We ran MACE-MPA-0 (machine-learned potential) on GeSi5 (C222, #21) (+3% biaxial strain parallel to (001)) and found that its energy difference ΔE with respect to the unstrained lattice is 14.20 meV per atom and its average in-plane stress (tensile positive) is 3.618 GPa. We ran DFT-HSE06 on Pb2ZrSnO6 (Pmm2, #25) (+2% biaxial (001) strain at constant perpendicular cell length) and found that its calculated band gap Eg is 3.79 eV. When RhSnS (P21/c, #14) is calculated with PET-MAD-S 1.6 (machine-learned potential), the E_f is -0.62 eV per atom. We ran DFT-HSE06 on MnPt3Ni4 (P4/mmm, #123) (remark: not the ground state) and found that its calculated band gap Eg is 0.00 eV. As measured, BiVO4 (I41/amd) has a volume of 14.63 Å³/atom (diffraction). We ran PET-MAD-S 1.6 (machine-learned potential) on zircon-type BiVO4 and found that its mean atomic volume is 14.3 Å³ per atom. We ran PBEsol+SOC on Co2Pb3 (P-3m1, #164) and found that its magnetization M is 0.26 μB per atom. When Cu2CdGeS3Te (Cm, #8) is calculated with DFT-HSE06, the mean atomic volume is 22.1 Å³ per atom. When SrMg3PbN4 (Cm, #8) is calculated with DFT-PBEsol, the calculated band gap Eg is 0.37 eV.